Calculated properties

* AlGaB3N5 [#160], P = 5 GPa: PET-OMAD-S (machine-learned potential) (remark: without LO-TO splitting) highest phonon wavenumber at q = 0 (without LO–TO splitting) 1218 cm-1
* PtZr3Se8 [#164], P = 6 GPa: rVV10 (remark: without LO-TO splitting) highest phonon wavenumber at q = 0 (without LO–TO splitting) 267 cm-1
* GaInCd2Ag4 [#65]: PET-OMat-S (machine-learned potential) (remark: without LO-TO splitting) highest phonon wavenumber at q = 0 (without LO–TO splitting) 147 cm-1
* BaNiSn2 [R-3m]: MACE-MPA-0 (machine-learned potential) (remark: without LO-TO splitting) highest phonon wavenumber at q = 0 (without LO–TO splitting) 140 cm-1
* AuNiTi2 [#99], biaxially strained by -1.2% in the (100) plane: MACE-MPA-0 (machine-learned potential) (remark: without LO-TO splitting) highest phonon wavenumber at q = 0 (without LO–TO splitting) 289 cm-1
* SnNa2GeCl6 [#146], under uniaxial strain of -1.5% in the [1-100] direction, other dimensions fixed: DFT-PBEsol (remark: without LO-TO splitting) highest phonon wavenumber at q = 0 (without LO–TO splitting) 264 cm-1
* ZrHfZn [I4mm], on the lattice of ZrTiZn: N12 (remark: without LO-TO splitting) highest phonon wavenumber at q = 0 (without LO–TO splitting) 200 cm-1
* In2O3 [C2/m]: LC-ωPBE (remark: without LO-TO splitting) highest phonon wavenumber at q = 0 (without LO–TO splitting) 680 cm-1; vs experimental value: In2O3 (cubic bixbyite, Ia-3): highest zone-centre phonon = 628 cm⁻¹ (powder, 300 K, Raman scattering)
* Ga2B2AsP3 [Pm]: SevenNet-l3i5 (machine-learned potential) (remark: without LO-TO splitting) highest phonon wavenumber at q = 0 (without LO–TO splitting) 687 cm-1
* ScSbO4 [I41/a]: DFT-PBEsol (remark: without LO-TO splitting) highest phonon wavenumber at q = 0 (without LO–TO splitting) 724 cm-1
* HfS2 [R-3m]: optB88-vdW (remark: without LO-TO splitting) highest phonon wavenumber at q = 0 (without LO–TO splitting) 334 cm-1; vs experimental value: HfS2 (1T, P-3m1): highest zone-centre phonon = 340.2 cm⁻¹ (300 K, Raman scattering)
* Ti4S7Te [#160]: DFT-HSE06 (remark: without LO-TO splitting) highest phonon wavenumber at q = 0 (without LO–TO splitting) 394 cm-1
* HgAcO6I [#149], +3% biaxial strain parallel to (0001), zero out-of-plane strain: r2SCAN+D3(BJ) (remark: without LO-TO splitting) highest phonon wavenumber at q = 0 (without LO–TO splitting) 674 cm-1
* CuAu3 [#139], biaxially strained by -2.4% in the (100) plane: EAM (force field) (remark: without LO-TO splitting) highest phonon wavenumber at q = 0 (without LO–TO splitting) 178 cm-1
* ZnCo2Y3 [#123]: MACE-MPA-0 (machine-learned potential) (remark: without LO-TO splitting) highest phonon wavenumber at q = 0 (without LO–TO splitting) 176 cm-1
* AuK4HCl2 [#10]: MACE-MPA-0 (machine-learned potential) (remark: without LO-TO splitting) highest phonon wavenumber at q = 0 (without LO–TO splitting) 429 cm-1